DFT (PBEsol) run on A-type La2O3, -1% biaxial strain parallel to (0001) finished: strain energy Es = 2.525 meV/atom, average in-plane stress (tensile positive) = -2.456 GPa
WC run on RuO2 [Pa-3] (remark: doubtful: it includes the strain energy of another functional's geometry) finished: formation energy per atom = -1.06 eV/atom [experimental value: RuO2 (P42/mnm): formation enthalpy = -305 kJ/mol]
DFT (PBEsol) run on monoclinic Y2ScInN4 [#10], -2.4% biaxial strain parallel to (001) finished: volume = 12.6 Å^3/atom
DFT (PBEsol) run on cubic SrZrPt4 [#216], +1.5% biaxial strain in (110), no Poisson relaxation finished: computed electronic band gap = 0.00 eV
r2SCAN meta-GGA run on cubic GeTe [#225] finished: volume = 26.7 Å^3/atom [experimental value: volume = 27.16 Å³/atom (diffraction)]
DFT (PBE) run on CrB-type SrSi [Cmcm] finished: frequency of the lowest Γ-point optical mode (negative values denote imaginary frequencies) = 107.3 1/cm
optB88-vdW run on 12R-PbI2 (remark: without LO-TO splitting) finished: highest optical phonon frequency at Γ = 126 1/cm [experimental value: PbI2 (P-3m1): highest zone-centre phonon = 93.97 cm⁻¹ (film, Raman spectroscopy)]
AM05 run on monoclinic CdPb2Te3 [#5] (remark: doubtful: it includes the strain energy of another functional's geometry) finished: formation energy per atom = -0.33 eV/atom
DFT (PBE) run on trigonal NiZnSn2 [#164], -2% biaxial strain parallel to (0001) finished: frequency of the lowest Γ-point optical mode (negative values denote imaginary frequencies) = 120.5 1/cm
DFT (PBE) run on Cs5Sr2As3 [I4/mmm] (remark: doubtful: the gap is so narrow that the bands may be crossed or inverted) finished: computed Eg^dir = 0.116 eV
DFT-LDA run on tetragonal Si5C4Ge [#119], +0.5% [001] uniaxial strain finished: DOS within ~0.2 eV of EF = 0.137 states/eV per atom
DFT (PBE) run on Fe2STe [P-6m2] finished: unit-cell edge length a = 3.788 Å, crystallographic density Dx = 6.745 g/cm³, ⟨dNN⟩ = 2.427 Å
DFT (PBEsol) run on tetragonal In2GaAlP4 [#82] finished: directionally averaged hole effective mass (harmonic mean) = 0.217 m₀
r2SCAN meta-GGA run on orthorhombic K3Fe2O4 [#43] finished: magnetic moment = 0.00 Bohr magnetons per atom
HSE06@PBE run on orthorhombic SnSi3O8 [#65] finished: computed electronic band gap = 5.36 eV
HSE06@PBE run on CaAl2HfO6 [Imm2], at 6 GPa finished: computed Eg^dir = 6.058 eV
r2SCAN+D3(BJ) run on hexagonal WTiSe2Te2 [#187] finished: formation energy per atom = -0.57 eV/atom
r2SCAN meta-GGA run on orthorhombic RhCu2Al3 [#42] finished: volume = 13.8 Å^3/atom
PBE0 run on orthorhombic GeSi2N4 [#74] finished: computed Eg^dir = 3.990 eV
DFT (PBEsol) run on rhombohedral ZnHfO3 [#161] finished: formation energy per atom = -2.71 eV/atom
rev-vdW-DF2 run on tetragonal ZnCdCuO3 [#99] finished: magnetic moment = 0.03 Bohr magnetons per atom
DFT (PBEsol) run on NbBGe2 [R3m] finished: formation energy per atom = 0.11 eV/atom
bond-order (force field) run on tetragonal Cd2TeSe [#115], -4.5% biaxial strain parallel to (001) finished: frequency of the lowest Γ-point optical mode (negative values denote imaginary frequencies) = 75.52 1/cm
rSCAN run on B1 CdTe finished: DOS within ~0.2 eV of EF = 0.351 states/eV per atom, average vF = 5.055 10⁵ m/s